At the PBEsol level, BaSrZrPbO6 (P42/mmc) shows a formation energy of -2.58 eV per atom.

According to PET-OMat-S (machine-learned potential), rhombohedral Mo2N (R-3m, No. 166) has a formation energy of -0.29 eV per atom. Measurements on Mo2N (I41/amd) find a formation enthalpy of -81.9 kJ/mol, or -0.283 eV per atom (at 298 K, by combustion calorimetry).